DFT results

rhombohedral AgScGe2O6 (space group R-3)
functional: DFT-PBEsol
directionally averaged hole effective mass (harmonic mean): 1.910 m0

trigonal mercury sulfide HgS (space group P3121)
functional: DFT-PBE
formation enthalpy: -0.42 eV atom⁻¹
observed: formation enthalpy = -58.2 kJ/mol (298 K, red form)

monoclinic Ga8Se5S3 (space group Cm), -2.4% biaxial strain in the (100) plane
functional: PBE+D3(BJ)
mean atomic volume: 22.7 A^3/atom

In (space group Im-3m)
functional: SevenNet-l3i5 (machine-learned potential)
mean atomic volume: 27.8 A^3/atom
observed: In (I4/mmm): volume = 25.49 Å³/atom (diffraction)